Within DFT-PBEsol, KLi2Be3P3 in P63/mmc (compare: mixture) is found to have a PBEsol equilibrium volume of 15.58 Å3/atom and a PBEsol formation energy of -0.509 eV per atom.
Within DFT-PBEsol, zinc metasilicate in Cmme (compare: mixture) is found to have a PBEsol equilibrium volume of 14.01 Å3/atom and a PBEsol formation energy of -2.278 eV per atom. Measurements on ZnSiO3 (C2/c) find a volume of 11.05 Å³/atom (diffraction). Measurements on ZnSiO3 (phase not stated) find a formation enthalpy of -1263 kJ/mol, or -2.6171 eV/atom (298 K).
LiCaRhCl6 in P-31c (compare: mixture) was studied in DFT-PBEsol, where its PBEsol equilibrium volume equals 21.77 Å3/atom and its PBEsol formation energy equals -1.519 eV per atom.
MgBe2H6 in Ibam (compare: mixture) was studied in DFT-PBEsol, where its PBEsol equilibrium volume equals 8.95 Å3/atom and its PBEsol formation energy equals -0.085 eV per atom.
Within DFT-PBEsol, K4CrSe2Cl3 in R-3m (compare: mixture) is found to have a PBEsol equilibrium volume of 26.20 Å3/atom, a PBEsol formation energy of -1.470 eV per atom and a maximum local magnetic moment (PBEsol) of 2.98 Bohr magnetons.
Li2HfO3 in C2/c (compare: structure) was studied in DFT-PBEsol, where its PBEsol equilibrium volume equals 9.86 Å3/atom and its PBEsol formation energy equals -2.832 eV per atom. As measured, it has a formation enthalpy of -1774 kJ/mol, or -3.0644 eV/atom (monoclinic, 298 K).
Li4ZnF6 in C2 (compare: mixture) was studied in DFT-PBEsol, where its PBEsol equilibrium volume equals 9.39 Å3/atom and its PBEsol formation energy equals -2.758 eV per atom.
Within DFT-PBEsol, NaVWO6 in P3 (compare: mixture) is found to have a PBEsol equilibrium volume of 12.59 Å3/atom and a PBEsol formation energy of -2.245 eV per atom.
Within DFT-PBEsol, dibromine trioxide in P1 (compare: elements) is found to have a PBEsol equilibrium volume of 21.91 Å3/atom and a PBEsol formation energy of 0.190 eV per atom.
Cr2P2O7 in C2/m (compare: mixture) was studied in DFT-PBEsol, where its PBEsol equilibrium volume equals 11.77 Å3/atom, its PBEsol formation energy equals -1.938 eV per atom and its maximum local magnetic moment (PBEsol) equals 2.97 Bohr magnetons. As measured, Cr2P2O7 (C2/c) has a volume of 11.83 Å³/atom (140 K, diffraction).
CsRb2HfF7 in P4/mbm (compare: mixture) was studied in DFT-PBEsol, where its PBEsol equilibrium volume equals 19.40 Å3/atom and its PBEsol formation energy equals -3.282 eV per atom.
ZrGeTe in P4/nmm (compare: elements) was studied in DFT-PBEsol, where its PBEsol equilibrium volume equals 21.05 Å3/atom and its PBEsol formation energy equals -0.875 eV per atom. When it is measured, the volume is 21.42 Å³/atom (diffraction).
CoB in Pnma (compare: elements) was studied in DFT-PBEsol, where its PBEsol equilibrium volume equals 7.52 Å3/atom and its PBEsol formation energy equals -0.481 eV per atom. When it is measured, the volume is 7.86 Å³/atom (diffraction).
YAuSn in P63mc (compare: structure) was studied in DFT-PBEsol, where its PBEsol equilibrium volume equals 22.79 Å3/atom and its PBEsol formation energy equals -0.895 eV per atom. Experimentally, it has a volume of 22.87 Å³/atom (diffraction).
Within DFT-PBEsol, Li3Pd in Fm-3m (compare: elements) is found to have a PBEsol equilibrium volume of 14.19 Å3/atom and a PBEsol formation energy of -0.253 eV per atom. Measurements on Li3Pd (Fm-3m) find a volume of 14.80 Å³/atom (diffraction).
Within DFT-PBEsol, LiAl(CO3)2 in R-3 (compare: mixture) is found to have a PBEsol equilibrium volume of 8.70 Å3/atom and a PBEsol formation energy of -2.021 eV per atom.
Within DFT-PBEsol, ScCuGe in P-62m (compare: elements) is found to have a PBEsol equilibrium volume of 15.71 Å3/atom and a PBEsol formation energy of -0.717 eV per atom.
gadolinium oxyhydroxide in Pmn21 (compare: structure) was studied in DFT-PBEsol, where its PBEsol equilibrium volume equals 11.11 Å3/atom, its PBEsol formation energy equals -2.635 eV per atom and its maximum local magnetic moment (PBEsol) equals 6.79 Bohr magnetons.
Within DFT-PBEsol, TaReGe in Ima2 (compare: mixture) is found to have a PBEsol equilibrium volume of 15.40 Å3/atom and a PBEsol formation energy of -0.225 eV per atom.
Rb3K5Be8O12 in Pm (compare: mixture) was studied in DFT-PBEsol, where its PBEsol equilibrium volume equals 14.80 Å3/atom and its PBEsol formation energy equals -2.139 eV per atom.
Within DFT-PBEsol, YPtAl in P-62m (compare: structure) is found to have a PBEsol equilibrium volume of 19.26 Å3/atom and a PBEsol formation energy of -1.128 eV per atom.
Within DFT-PBEsol, CsLi2Ba2MgF9 in P63/mmc (compare: mixture) is found to have a PBEsol equilibrium volume of 13.42 Å3/atom and a PBEsol formation energy of -3.405 eV per atom.
NaLa2PS2 in P-3m1 (compare: mixture) was studied in DFT-PBEsol, where its PBEsol equilibrium volume equals 25.49 Å3/atom and its PBEsol formation energy equals -1.755 eV per atom.
Within DFT-PBEsol, HP-bismuth oxide in P31c (compare: structure) is found to have a PBEsol equilibrium volume of 15.41 Å3/atom and a PBEsol formation energy of -1.220 eV per atom. Measurements on Bi2O3 (P-421c) find a volume of 16.88 Å³/atom (diffraction). Measurements on Bi2O3 (P21/c) find a formation enthalpy of -137.1 kcal/mol (291 K).
TaNbS2Cl6 in P-1 (compare: mixture) was studied in DFT-PBEsol, where its PBEsol equilibrium volume equals 26.92 Å3/atom and its PBEsol formation energy equals -1.232 eV per atom.
SrCuSb in P63/mmc (compare: mixture) was studied in DFT-PBEsol, where its PBEsol equilibrium volume equals 25.17 Å3/atom and its PBEsol formation energy equals -0.709 eV per atom.
LaWO3N in Cc (compare: mixture) was studied in DFT-PBEsol, where its PBEsol equilibrium volume equals 14.02 Å3/atom and its PBEsol formation energy equals -2.362 eV per atom.
Within DFT-PBEsol, LuOCl in P4/nmm (compare: structure) is found to have a PBEsol equilibrium volume of 15.60 Å3/atom and a PBEsol formation energy of -3.070 eV per atom. In experiments on LuOCl (R-3m), the formation enthalpy is -981 kJ/mol (powder, 298 K, oxide melt drop solution calorimetry).
Within DFT-PBEsol, Rb2CaH4 in I4/mmm (compare: mixture) is found to have a PBEsol equilibrium volume of 20.52 Å3/atom and a PBEsol formation energy of -0.352 eV per atom. In experiments on it, the volume is 21.57 Å³/atom (diffraction).
TlLu(PO4)2 in C2/m (compare: mixture) was studied in DFT-PBEsol, where its PBEsol equilibrium volume equals 13.21 Å3/atom and its PBEsol formation energy equals -2.323 eV per atom.
LuCuTe2 in P3m1 (compare: mixture) was studied in DFT-PBEsol, where its PBEsol equilibrium volume equals 26.28 Å3/atom and its PBEsol formation energy equals -0.789 eV per atom.
LaNiAl2 in Cmcm (compare: elements) was studied in DFT-PBEsol, where its PBEsol equilibrium volume equals 19.26 Å3/atom and its PBEsol formation energy equals -0.569 eV per atom.